Simulation summary

We ran r²SCAN on Y4S2TeSeH4 [C2/m] and found that its static permittivity is 16. We ran GGA-PBEsol on Cs2PdPt2Se4 [Fmmm] (remark: doubtful) and found that its static permittivity is 11. When Cs3SO4F [P-43m] is calculated with GGA-PBEsol, the static permittivity is 7. When AuBiW2O8 [I-4] is calculated with GGA-PBEsol, the static permittivity is 31. We ran r²SCAN on Na2GaI3 [Immm] and found that its static permittivity is 18. When Mg3BiClI2 [Pm] is calculated with GGA-PBEsol (remark: doubtful), the static permittivity is 9. We ran r²SCAN on CaC4Se4 [I41/amd] and found that its static permittivity is 10. Measurements on unstrained LuTaO4 (M'-type fergusonite, P2/a, P2/c) find a static permittivity of 16.2 (ceramic, 300 K, infrared reflectivity fit). We ran r²SCAN on M-type lutetium tantalate [C2/c] (uniaxially strained by -1% along [001]) and found that its static permittivity is 19. We ran r²SCAN on MgCd3S3Se [P3m1] (at 1 GPa) and found that its static permittivity is 8. We ran r²SCAN on SbAsN6 [R3] (remark: doubtful) and found that its static permittivity is 13. When Y6MoO12 [R-3] (under +1.5% shear between [11-20] and [1-100]) is calculated with r²SCAN, the static permittivity is 28. In experiments on unstrained BiAlO3 (rhombohedral, R3c), the static permittivity is 94.2 (ceramic, 298 K). We ran r²SCAN on rhombohedral BiAlO3 ((11-20) plane strained biaxially by +2.4%, remaining dimensions unchanged) and found that its static permittivity is 35.